Computed values

crystal, space group, case, functional, calculated energy gap [eV], experimental value
orthorhombic PdF4, "Fdd2, no. 43", -, DFT (PBEsol), 0.83, -
trigonal Zr2TiHfN4, "P3m1, no. 156", -, HSE06 hybrid DFT, 0.00, -
BaIrRhO6, P312, -, PBEsol+DMFT, 0.00, -
tetragonal SnGe2SiTe8, "P-4, no. 81", -, sX-LDA, 0.37, -
W2NiAl3, R-3m, -, HSE06 hybrid DFT, 0.00, -
ScNi4Cu, F-43m, at 2 GPa, DFT (PBEsol), 0.00, -
Ag2CuAsTe4, I-4, -1% biaxial strain in the (110) plane, DFT-LDA, 0.00, -
monoclinic KAsF4, "C2, no. 5", -, QSGW, 9.65, -
orthorhombic ZnHg3Se2Te2, "Cmm2, no. 35", constrained to the CdHg3Se2Te2 lattice, r2SCAN meta-GGA, 0.00, -
hexagonal Hf4InGaO2, "P-6m2, no. 187", -, DFT (PBEsol), 0.00, -
IrCu3, P-6m2, -, HISS+SOC, 0.00, -
monoclinic V2O5, "C2/m, no. 12", -, HSE06 hybrid DFT, 2.36, "V2O5 (orthorhombic Pmmn): optical gap 2.11 eV (powder, 300 K, UV-vis diffuse reflectance)"
B1 CdS, -, "+4.5% strain along the [001] axis, no transverse cell relaxation", r2SCAN meta-GGA, 0.57, "unstrained CdS (wurtzite, zincblende): band gap 2.42 eV (300 K, direct)"
wurtzite GaN, P63mc, +1% biaxial strain in the (10-10) plane, PBE0, 3.74, "unstrained GaN (2H, P63mc): band gap 3.4 eV"
Ag2CdSnTe4, I-42m, -, HSE03, 0.40, -
Zn4Cu2Ga, I4/mmm, -, HSEsol, 0.00, -
tetragonal CdIn2S4, "I4/m, no. 87", -, N12-SX, 2.56, "CdIn2S4 (thiospinel, Fd-3m): band gap 2.3 eV (powder, UV-vis/NIR diffuse reflectance)"
triclinic WMo2, "P-1, no. 2", -, DFT-LDA, 0.00, -
cubic Mn2CoGa, "F-43m, no. 216", ε_biax = +1.2% in the (001) plane, PBEsol+SOC, 0.00, "unstrained Mn2CoGa (F-43m): band gap 0 eV (metallic, no gap)"
In3GaP4, P-4m2, -, vdW-DF2, 0.00, "In0.75Ga0.25P (P63mc): band gap 1.6 eV (nanostructure, 10 K, photoluminescence assigned to band-to-band emission)"
Ba2MnO3, Immm, on the lattice of Sr2MnO3, HSE06 hybrid DFT, 0.00, -
gamma-MoC, P-6m2, -, DFT (PBEsol), 0.00, "MoC (phase not stated): band gap 0 eV (a metal, no gap)"
orthorhombic Mg2TaN3, "Cmc2_1, no. 36", -, M08-SO, 6.77, -
cubic TiRu2In, "Fm-3m, no. 225", -, HISS, 0.00, -